How well do first-principles methods describe C12H6N4 (P21/c)?

Volume
- calculated, r2SCAN+rVV10: 10.46 Å³/atom
- experiment: 11.00 Å³/atom (120 K, diffraction)
- experiment: 11.29 Å³/atom (150 K, diffraction)